At the PET-OMAD-S (machine-learned potential) level, Br₆K₂Se (space group Fm3̄m) (-1% (001) biaxial strain) shows a cell volume per atom of 30.5 Å³ per atom. In the lab, unstrained Br6K2Se (Fm-3m) shows a volume of 30.91 Å³/atom (diffraction).
At the DFT (LDA) level, the zirconium iron germanide Zr₂Fe₃Ge (space group P6₃/mmc) (-1.2% (0001) biaxial strain) shows a cell volume per atom of 13.6 Å³ per atom.